## In<sub>4</sub>Au<sub>3</sub>AgO<sub>8</sub> in Imm2
MACE-MPA-0 (machine-learned potential) results
remark: without LO-TO splitting
highest Γ-point phonon frequency: 558 1/cm

## Sr2V2O7 in C2/m
PBEsol results
harmonic average of the effective mass of holes over crystal directions: 2.821 m₀

## SnSrNa<sub>2</sub>Se<sub>4</sub> in I-42m
PBEsol results
calculated band gap: 1.70 eV

## TiBa<sub>6</sub>O<sub>8</sub> in Fm-3m
PBEsol results
calculated band gap: 2.19 eV

## Ti2ZrSiGe5 in C2
HSE06 results
volume: 16.2 A^3/atom

## In<sub>4</sub>Nb<sub>2</sub>Ca in I4/mmm
r2SCAN results
bulk modulus: 92 GPa

## Al<sub>2</sub>V<sub>2</sub>FeMn<sub>3</sub> in Fmmm
WC results
remark: doubtful
net spin moment: 0.36 μB/atom

## V<sub>2</sub>Se<sub>3</sub> in P-31c
r2SCAN results
DOS within ~0.4 eV of E<sub>F</sub>: 0.616 states/eV per atom
spin polarization ratio near the Fermi energy: 98.70 %
highest spin moment of any atom: 2.073 μ_B

## Zn<sub>4</sub>Sr<sub>3</sub>Si<sub>2</sub> in C2/m
SevenNet-0 (machine-learned potential) results
volume: 25.0 A^3/atom

## Pd3Pt in P63/mmc
PBEsol results
volume: 14.7 A^3/atom

## HfSi3C2Ge2 in P-4m2
vdW-DF2 results
DOS within ~0.2 eV of E<sub>F</sub>: 0.342 states/eV per atom

## WO<sub>3</sub> in P-42<sub>1</sub>m, +1.5% shear strain between [110] and [001]
r2SCAN results
conduction-band effective mass: 0.37 m₀
observed: unstrained WO3 (P21/c): electron mass = 0.9 m_e (298 K, approximate value)

## In<sub>4</sub>AuAg in P-6m2
HSE06 results
remark: doubtful
DOS within ~0.4 eV of E<sub>F</sub>: 0.274 states/eV per atom

## Zn<sub>4</sub>CuCaBaGe<sub>3</sub> in P-4m2, +3% biaxial strain in the (001) plane
HSEsol results
volume: 20.0 A^3/atom

## TiTa<sub>2</sub>Sr<sub>3</sub>O<sub>9</sub> in P-3m1, -0.8% uniaxial strain along [11-20]
HSE06 results
volume: 12.6 A^3/atom

## Al<sub>3</sub>GaInSb<sub>5</sub> in R3m, R3m order with 21% unlike pairs
PET-MAD-S 1.6 (machine-learned potential) results
volume: 30.5 A^3/atom

## HfCa<sub>2</sub>O<sub>4</sub> in I4/mmm, at 15 GPa
r2SCAN results
volume: 12.9 A^3/atom

## Fe<sub>4</sub>PbAs<sub>10</sub>O<sub>22</sub> in P-1, +1% biaxial strain in the (001) plane
HSE06 results
remark: not the ground state
calculated band gap: 2.44 eV

## Ni<sub>6</sub>TiGe<sub>6</sub> in P6/mmm
r²SCAN+rVV10 results
net spin moment: 0.10 μB/atom

## Nb in Fd-3m
revTPSS results
volume: 18.4 A^3/atom
observed: Nb (Im-3m): volume = 17.98 Å³/atom (diffraction)

## Au<sub>2</sub>Cu<sub>3</sub>Pd<sub>3</sub> in Cmmm, +2% biaxial strain in the (001) plane, other dimensions held
r2SCAN results
DOS within ~0.2 eV of E<sub>F</sub>: 0.413 states/eV per atom
mean in-plane normal stress in the tension-positive convention: 6.257 GPa

## Li2YScSe4 in P2/m
PBEsol results
lowest Γ-point phonon frequency excluding acoustic modes (imaginary reported as negative): 73.05 1/cm

## SnNbMo<sub>2</sub>S<sub>8</sub> in Amm2, -2.4% uniaxial strain along [001], other dimensions held
r²SCAN+D3(BJ) results
mean NN distance: 2.429 Å
shortest Sn nearest-neighbour distance: 2.527 Å
largest Sn–ligand distance in the first coordination shell: 2.580 Å

## C2H5NO2 in P31, at 4 GPa
r²SCAN+D3(BJ) results
calculated lowest direct band-gap energy E<sub>dir</sub>: 5.488 eV
observed: C2H5NO2 (P31) at ambient pressure: optical gap = 4.86 eV (UV-vis transmission)